Calculated properties

cadmium thioaluminate (space group P-42m) by DFT-PBEsol (remark: without LO-TO splitting) -> highest phonon wavenumber at q = 0 (without LO–TO splitting) 470 cm-1 [lab value: CdAl2S4 (I-4): highest zone-centre phonon 446.9 cm⁻¹ (single crystal, Raman scattering at room temperature)]
LaMgAg (space group I4/mmm) by rSCAN -> ΔE_f -0.21 eV per atom